First-principles data

Hf2ZrTiN4 in Pmm2, orthorhombic; r²SCAN; theoretical band gap 0.00 eV
ScIr2In in Fm-3m, cubic, at the lattice parameters of ScNi2In; HISS; theoretical band gap 0.00 eV
AlAg2InO4 in P-3m1, trigonal, at the lattice parameters of ScAg2InO4; DSH; theoretical band gap 2.65 eV
N2SeS2O2 in C2/c, at 2 GPa; DD-RSH-CAM; theoretical band gap 2.88 eV
Pd3FeAg2 in P4/mmm, tetragonal; LDA (remark: doubtful: it relaxed to a cell whose proportions differ from the given one's by over 8%); theoretical band gap 0.00 eV
CuIn4 in Pm-3m; GGA-PBEsol; theoretical band gap 0.00 eV
BaLaSi2Ge2 in P-3m1, trigonal; r²SCAN; theoretical band gap 0.00 eV
B1 CaSe; TPSSh; theoretical band gap 2.79 eV [experiment: band gap 3.85 eV (NaCl type, single crystal, 2 K, indirect, X conduction band to Gamma valence band)]
AgZrRuRh in F-43m, cubic; HSE; theoretical band gap 0.00 eV
Nb3VCN2 in Immm, orthorhombic; GGA-PBEsol; theoretical band gap 0.00 eV
LiTiRhPb in F-43m, cubic, +0.5% strain applied along the [001] axis; HSE; theoretical band gap 1.44 eV
Li3Lu3Zn2Ag in P-62m, hexagonal; HSE; theoretical band gap 0.00 eV
Ta2Cu2In in I4/mmm, tetragonal; HSE; theoretical band gap 0.00 eV
HfNbMo2N4 in P3m1, trigonal; HSE; theoretical band gap 0.00 eV
CaLaSi2 in Cmcm, orthorhombic, at the lattice parameters of BaLaSi2; LDA; theoretical band gap 0.00 eV
Pd4Ga in Cmmm, orthorhombic; HSE; theoretical band gap 0.00 eV
In4GaP4Sb in Imm2; GW (G₀W₀@r2SCAN); theoretical band gap 0.81 eV
Ti2Cu3 in C2/m, monoclinic; HSEsol; theoretical band gap 0.00 eV
EuMn2P2 in P-3m1, on the lattice of EuMn2As2; vdW-DF-cx+U; theoretical band gap 0.00 eV [experiment: unstrained EuMn2P2 (trigonal CaAl2Si2-type, P-3m1): band gap 0.68 eV (single crystal, 300 K, FTIR transmission)]
Ta3WAs4 in C2; HSE; theoretical band gap 0.00 eV
Zn2ScPd3 in P4/mmm, tetragonal, at the lattice parameters of Mg2ScPd3; HSE; theoretical band gap 0.00 eV
B19′ NiTi; HSE; theoretical band gap 0.00 eV [experiment: band gap 0 eV (martensite, metallic, no gap)]
MgTi4AlC2 in P-6m2, hexagonal; SOGGA; theoretical band gap 0.00 eV
BaAuSi in P63/mmc; HSE; theoretical band gap 0.00 eV
ScLuTe3 in Cmc21, orthorhombic; r2SCAN+rVV10; theoretical band gap 0.91 eV
YTi2 in R-3m, on the lattice of YSc2; r²SCAN; theoretical band gap 0.00 eV
Cu3AlNi2O6 in C2/m; HSE03 (remark: doubtful: this method may have relaxed the cell to another structure than the given one); theoretical band gap 0.48 eV
SrTe in P63/mmc, hexagonal, -1.2% strain applied along the [11-20] axis; rMGGAC; theoretical band gap 2.60 eV [experiment: unstrained SrTe (Fm-3m): smallest direct gap 3.6 eV (optical spectroscopy)]
MnO in R3m, rhombohedral, at the lattice parameters of CoO; HSE (remark: doubtful); theoretical band gap 1.34 eV [experiment: unstrained MnO (Fm-3m): band gap 3.6 eV (298 K)]
LuNi2B2C in I4/mmm, tetragonal, ε = +1.5% along [001], all other strain components zero; r²SCAN; theoretical band gap 0.00 eV [experiment: unstrained LuNi2B2C (I4/mmm): band gap 0 eV (a metal, no gap)]
ZnTiN2 in I-42d, tetragonal, strained +2.25% in shear between [001] and [100]; DD-PBE0; theoretical band gap 2.62 eV
Ba2Ca2SiGeO8 in Pm, monoclinic; DD-RSH-CAM; theoretical band gap 7.81 eV